DFT results

With r²SCAN, we obtain for raspite (PbWO4) (space group P21/c) (+0.5% uniaxial strain along [100]) a computed band gap of 2.9 eV. Experiment gives unstrained PbWO4 (P21/c) an optical gap of 3.75 eV (6 K, exciton band from reflectance with Kramers-Kronig analysis). With PBE+D3(BJ), we obtain for In4PAs3 (space group R3m) an energy of formation of -0.2 eV/atom. With PBE+D3(BJ), we obtain for WMoTe4 (space group P-6m2) (remark: without LO-TO splitting) a top optical phonon of 288 cm-1. With LDA, we obtain for SrAl4 (space group I4/mmm) (remark: without LO-TO splitting) a top optical phonon of 388 cm-1.